Calculated properties

* Fe5Ni6Ge in Immm: PBEsol+DMFT maximum PM-phase persistent d-shell moment 2.255 μ_B, maximum equal-time d-shell moment 2.599 μ_B
* 1T-platinum disulphide: HSE06+D3 volume 18.5 A^3/atom; vs experimental value: volume 18.26 Å³/atom (diffraction)
* Rb2TlPO4 in Imm2, lattice parameters set to K2TlPO4 values: HSE ⟨dNN⟩ 1.943 angstrom, mean bond length between the Rb site and its 7 nearest neighbours 2.915 angstrom
* TiAgGe2 in P4/nmm: HSE B0 117 GPa
* Ba3BiAs4 in Immm, +0.75% uniaxial strain along [001]: SevenNet-l3i5 (machine-learned potential) volume 34.2 A^3/atom
* A15 V3Pt in Pm-3n, -2% biaxial strain in the (001) plane: MS-PBEl density of states within about 0.2 eV of the Fermi energy 1.299 states/eV per atom
* Hf2S3Te in P3m1: rVV10 B0 36 GPa
* Ti in P6/mmm, -0.5% uniaxial strain along [0001]: rMS-RPBEl (remark: doubtful: the average over energy may be far from the value at the Fermi level itself, and can even change the other way) density of states within about 0.2 eV of the Fermi energy 0.862 states/eV per atom
* CsKSn2As2 in P3m1: LDA me* 0.31 mₑ
* Ir5Ni in Cmmm: SevenNet-0 (machine-learned potential) shear modulus (VRH average) 68.23 GPa, Young's modulus E in the Hill approximation 191.0 GPa, νH 0.400, longitudinal wave velocity of the polycrystalline aggregate 4.506 km/s, transverse acoustic velocity vT in polycrystalline form 1.841 km/s, ΘD (elastic) 257.3 K
* Sc6S2OSe6 in Imm2: GGA-PBEsol volume 29.3 A^3/atom
* Ge3Sn2SeTe4 in Imm2: r²SCAN volume 29.1 A^3/atom
* Sn3Bi2Se6 in P-31m: r²SCAN (remark: doubtful: the cell's symmetry or starting geometry may have kept it from a lower structure) density of states within about 0.4 eV of the Fermi energy 0.099 states/eV per atom
* Ba5Bi2OSe in P4/mmm, lattice parameters set to Ba5Bi2OTe values: SCAN directionally averaged hole effective mass (harmonic mean) 0.221 mₑ
* Ca5B3O9F in Cm, [100]–[010] shear strain: +4.5%: r²SCAN ⟨dNN⟩ 1.688 angstrom, minimum first-shell coordination distance d_min of F 2.349 angstrom, longest F–X distance (X = first-shell neighbor) 2.457 angstrom
* PuSn2 in Cmmm: HISS calculated energy band gap 0.00 eV
* MnNi10 in C2/m: vdW-DF2 density of states within about 0.4 eV of the Fermi energy 1.463 states/eV per atom, DOS spin polarization near EF -30.05 %, maximum spin magnetic moment on a single atom 2.911 μ_B
* Cd4SSe2Te in I-42m: PET-MAD-S 1.6 (machine-learned potential) (remark: without LO-TO splitting) maximum zone-center phonon frequency (no LO-TO splitting) 256 1/cm
* TaVTi2Se8 in P-1, lattice parameters set to TaVSn2Se8 values: rVV10 net spin moment 0.18 Bohr magnetons per atom
* Ga7AlTe2Se6 in P3m1: PET-MAD-S 1.6+D3(BJ) (machine-learned potential) volume 25.8 A^3/atom
* Mg2CoAs2O8 in P-1: r²SCAN net spin moment 0.23 Bohr magnetons per atom
* HgZn6S7 in R3m: HSE photon energy at which the absorption coefficient reaches 10 μm⁻¹ 3.749 eV, 589 nm reflectivity 19.32 %, n at 589 nm 2.567, k at 589 nm 0.058, n at 193 nm 2.999, k at 193 nm 1.025
* TaAg6Al5 in Cmmm, lattice parameters set to TaRu6Al5 values: GGA-PBEsol ⟨dNN⟩ 2.522 angstrom, mean bond length between the Ag site and its 14 nearest neighbours 2.782 angstrom
* CuS2O7 in P-1: GGA-PBEsol (remark: doubtful) directionally averaged hole effective mass (harmonic mean) 4.458 mₑ, maximum spin magnetic moment on a single atom 0.659 μ_B